magnesium cadmium telluride Mg$_{3}$Cd$_{2}$Te$_{5}$ (space group R3m) by HSE06 → theoretical bandgap energy 2.2 eV
cadmium zinc oxide CdZn$_{3}$O$_{4}$ (space group P3m1) by HSE06 → theoretical bandgap energy 1.7 eV [expt.: CdZn3O4 (alloy, P63mc): band gap = 2.46 eV (film, near-band-edge luminescence)]